Computed values

Sc₂TiN (space group Immm, #71); r²SCAN; volume per atom: 17.0 A^3/atom
double perovskite NaCa₂IO₆; r2SCAN+rVV10; ΔH_f: -2.08 eV atom⁻¹
MgZr3N (space group Cmcm); r²SCAN; calculated VBM–CBM gap: 0.00 eV
Cu16Cd7PtO32 (space group I-4); r2SCAN+U; volume per atom: 10.6 A^3/atom
TaMo₄Si₃ (space group I4/mcm, #140); RPBE; ΔE_ads(CO) at the RPBE level: -2.089 eV
rock-salt PbSe(210) (space group Fm-3m, #225); r²SCAN; surface energy: 0.30 J/m2
CuTaS₃ (space group Pnma, #62); r²SCAN; rigidity modulus: 28 GPa; modulus of elasticity: 71 GPa
CdIn₄As₄Se (space group R3m, #160); r2SCAN+rVV10; volume per atom: 28.2 A^3/atom
Ti16MnC8As7 (space group P-6m2); r²SCAN; volume per atom: 13.3 A^3/atom
BeO (space group Pm-3n); DD-RSH-CAM; calculated VBM–CBM gap: 9.62 eV; vs measured: BeO (P63mc): band gap 10.6 eV
bronze-phase TiO₂; r2SCAN+rVV10; volume per atom: 11.8 A^3/atom; vs measured: TiO2 (P42/mnm): volume 10.39 Å³/atom (diffraction)
ScAlO₃ perovskite; G₀W₀@r2SCAN; calculated E_g^QP (G₀W₀): 7.71 eV